With PBEsol, we obtain for PdNiSn (P-62m, No. 189) a volume of 15.2 Å³/atom.
Calculations on Zr4TaC3N2 (R-3m, No. 166) with PET-OMAD-S (machine-learned potential) yield an elastic constant C44 of 181.8 GPa, a Poisson's ratio (Hill average) of 0.239, a longitudinal speed of sound in a polycrystal of 7.272 km/s, a transverse speed of sound in a polycrystal of 4.261 km/s and an elastic Debye temperature of 615.2 K.
With N12, we obtain for C4H3N3 (Pc, No. 7) (remark: doubtful) a mean electron effective mass of 3.48 m_e.
With PBEsol, we obtain for NbRuCo (P63/mmc) a volume of 13.4 Å³/atom.
With PBEsol, we obtain for BaFePtP2 (F222, No. 22) a density of states within about 0.4 eV of the Fermi level of 0.657 states/eV per atom, a shear modulus (Hill average) of 38.68 GPa, a Young's modulus (Hill average) of 98.88 GPa, a highest zone-centre vibration of the computed cell of 392.8 cm⁻¹, a largest spin moment on one atom of 1.496 μB and a Poisson's ratio (Hill average) of 0.278.
With r²SCAN, we obtain for Pb2HfTiO6 (P4/mmm) (P4/mmm order with 33% unlike pairs) an energy relative to the Fm-3m order of 14.36 meV/atom.
Calculations on Ba2AgGa2O6 (C2/m, No. 12) with PBEsol yield a formation energy of -1.95 eV/atom.
Calculations on Ac2SiI2 (P-3m1, No. 164) with TASK yield a mean electron effective mass of 0.44 m_e.
With PBEsol, we obtain for alpha-NbO2 a lowest optical phonon at the zone centre (negative if imaginary) of 65.99 cm⁻¹.
Calculations on Ba2NiI (P21/m, No. 11) with PET-OMat-S (machine-learned potential) yield a shear modulus (Hill average) of 6.92 GPa, a Young's modulus (Hill average) of 17.33 GPa, a Poisson's ratio (Hill average) of 0.252, a longitudinal speed of sound in a polycrystal of 2.086 km/s, a transverse speed of sound in a polycrystal of 1.201 km/s and an elastic Debye temperature of 116.2 K.
With PBEsol+D3, we obtain for SrZnSi2O6 (R-3, No. 148) a formation energy of -2.77 eV/atom.
In the lab, unstrained Nb3In (Pm-3n) shows a volume of 18.64 Å³/atom (diffraction). Calculations on Nb3In (Pm-3n, No. 223) (+1% biaxial strain in the (001) plane) with PBEsol yield a volume of 18.3 Å³/atom.
Experimentally, unstrained AgIn2 (C16, I4/mcm) has a band gap of 0 eV (a metal, no gap). Calculations on φ-AgIn2 (I4/mcm, No. 140) (+0.75% uniaxial strain along [001]) with HSE06 yield a calculated band gap of 0.00 eV.
With r²SCAN, we obtain for MnFeGe (Pmmn, No. 59) (at 4 GPa) a net magnetic moment of 1.80 μB/atom.
In the lab, Mn3Pt (Pm-3m) shows a volume of 14.08 Å³/atom (diffraction). With r²SCAN, we obtain for Mn3Pt (Pm-3n) a volume of 15.2 Å³/atom.
With rSCAN, we obtain for ordered Sn0.5Si0.5C3 (Amm2, No. 38) (+2% uniaxial strain along [010]) a refractive index at 193 nm of 1.006 and an extinction coefficient at 193 nm of 0.929.